crystal & space group & system & measured & functional & result \\
\hline
YLaBa8O10 & P4, #75 & - & - & r2SCAN & density 6.191 g/cm³; mean distance to the nearest neighbour 2.507 Å; lattice constant a 8.550 Å; lattice constant c 5.454 Å; mean distance from La to its 5 nearest neighbours 2.490 Å; mean distance from Y to its 5 nearest neighbours 2.296 Å \\
Co2AsTe2 & P63/mmc, #194 & 2D form, 2 monolayers & - & vdW-DF3-opt2 & density of states within about 0.2 eV of the Fermi level 0.550 states/eV per atom \\
Ir2Nb2Mg & P4/mbm, #127 & Hf_Nb, 1/12 substitution & - & rev-vdW-DF2 & density of states within about 0.4 eV of the Fermi level 0.615 states/eV per atom \\
Hf4AuZn3 & Pmm2 & neutral Au interstitial, 32-atom cell & - & PBEsol & density of states within about 0.4 eV of the Fermi level 0.752 states/eV per atom \\
Ru3V & Pm-3m, #221 & (111) facet, d_slab = 13.0 Å & - & r2SCAN & surface energy 2.34 J/m2 \\
BaAs3 & P21/c, #14 & (010) facet, d_slab = 15.7 Å & - & MACE-MPA-0 (machine-learned potential) & surface energy 0.35 J/m2 \\
ordered As2S1.5Te1.5 & Cm, #8 & - & - & rev-vdW-DF2 & hole mass (harmonic mean over directions) 0.296 m_e \\
B19 TiPd & Pmma & - & TiPd (Pm-3m): volume 16.08 Å³/atom (diffraction) & EAM (force field) & volume 16.6 Å³/atom \\